Computed values

| Formula | Space group | Case | Method | Theoretical E<sub>gap</sub> [eV] | experiment |
|---|---|---|---|---|---|
| rock-salt CsBr | Fm-3m | - | PBE+D4 | 4.35 | CsBr (Pm-3m): band gap 7.3 eV |
| wurtzite AlSb | P63mc | +0.8% biaxial strain in the (0001) plane | PW91 | 0.93 | unstrained AlSb (zincblende, F-43m): band gap 1.6 eV (0 K) |